DFT results

Q: What does r2SCAN+rVV10 give for SrMgSn2O6 [R3]?
A: The volume is 12.3 A^3/atom.

Task: estimate the DFT (r2SCAN) result for trigonal Mg₅Nb₄O₁₅ [P3̄, No. 147].
Answer: enthalpy of formation -2.96 eV/atom

Q: What does DFT (r2SCAN) give for the (101) surface plane of orthorhombic Ca₃AlGe₂ [Pnma, No. 62]?
A: The work function φ is 2.33 eV.

Q: What does hybrid DFT (HSE06) give for trigonal Na₄CuCl₅ [P3m1, No. 156]?
A: The theoretical lowest direct bandgap is 3.50 eV.

Task: estimate the r2SCAN+U result for Mn2Ti3SnO12 [P-421m].
Answer: enthalpy of formation -2.56 eV/atom

Task: estimate the DFT (r2SCAN) result for SrTh2(CN2)2N2 [R-3m].
Answer: net magnetization 0.00 μB per atom

Task: estimate the r2SCAN+U+rVV10 result for the (211) surface plane of monoclinic Ni(NO₃)₂ [C2/c, No. 15] (remark: perhaps lowered by a distortion).
Answer: surface energy γ 0.30 J m-2

Task: estimate the DFT (r2SCAN) result for SnSi9 [I-4].
Answer: density ρ 2.89 g cm⁻³, ΔE vs. competing phases 45 meV per atom and atomisation energy per atom 4.48 eV/atom

Q: What does DFT (r2SCAN) give for Sc4ZrN4 [R-3m]?
A: The enthalpy of formation is -1.90 eV/atom.

Task: estimate the DFT (r2SCAN) result for the (101) surface plane of orthorhombic V₂P [Pnma, No. 62].
Answer: surface energy γ 2.17 J m-2

Q: What does r2SCAN+rVV10 give for monoclinic CsCuSnSe₃ [C2/c, No. 15]?
A: The net magnetization is 0.00 μB per atom.

Task: estimate the DFT (r2SCAN) result for tetragonal SnGe₂O₆ [P4₂/mnm, No. 136].
Answer: theoretical VBM–CBM gap 1.97 eV

Q: What does DFT (r2SCAN) give for hexagonal HeZr₁₀Si₆ [P6̄2m, No. 189] (non-spin-polarized)?
A: The enthalpy of formation is -0.70 eV/atom.

Q: What does DFT (r2SCAN) give for monoclinic Ta₂NiCuAl₂ [C2/m, No. 12]?
A: The current spin polarization P (majority minus minority) is 17 %, the minimum plasma frequency over all directions is 3.17 eV, the max. eigenvalue of the ωp tensor is 3.67 eV, the bulk resistivity times mean free path, ρ0λ is 15.1 10⁻¹⁶ Ω m², the resistivity–mean free path product along the most favorable axis is 13.3 10⁻¹⁶ Ω m² and the ρλ along the worst axis is 18.4 10⁻¹⁶ Ω m².

Task: estimate the DFT (r2SCAN) result for orthorhombic RbLiO [Pnma, No. 62].
Answer: volume 16.9 A^3/atom
When it is measured, the volume is 17.11 Å³/atom (diffraction).

Q: What does DFT (r2SCAN) give for cubic Ni₇Si [P4₃32, No. 212]?
A: The enthalpy of formation is -0.17 eV/atom.

Task: estimate the DFT (r2SCAN) result for Ru2VGe [Fm-3m] (remark: the magnetic order is undecided).
Answer: net magnetization 0.25 μB per atom

Task: estimate the DFT (r2SCAN) result for orthorhombic Ba₂GeO₄ [Pnma, No. 62].
Answer: density ρ 5.76 g cm⁻³, ΔE vs. competing phases -62 meV per atom and atomisation energy per atom 5.48 eV/atom
Measurements on it find a density of 5.71 g/cm³ (orthorhombic).

Q: What does hybrid DFT (HSE06) give for monoclinic BaTiN₂ [P2₁/c, No. 14]?
A: The theoretical VBM–CBM gap is 2.56 eV.

Task: estimate the DFT (r2SCAN) result for tetragonal TaO₂F [P4/mmm, No. 123].
Answer: volume 14.9 A^3/atom

Q: What does hybrid DFT (HSE06) give for orthorhombic BaGe₂O₅ [Cmce, No. 64]?
A: The theoretical VBM–CBM gap is 3.91 eV.

Task: estimate the r2SCAN+rVV10 result for the (011̄2) surface plane of trigonal RaAg₂GeS₄ [P3₁21, No. 152] (remark: perhaps lowered by a distortion).
Answer: surface energy γ 0.57 J m-2

Q: What does r2SCAN+rVV10 give for rhombohedral NaSrSn₃GeAs₄ [R3m, No. 160]?
A: The enthalpy of formation is -0.45 eV/atom.

Q: What does HSE06+D3 give for rhombohedral BaMg₂Bi₂ [R3̄m, No. 166]?
A: The enthalpy of formation is -0.52 eV/atom.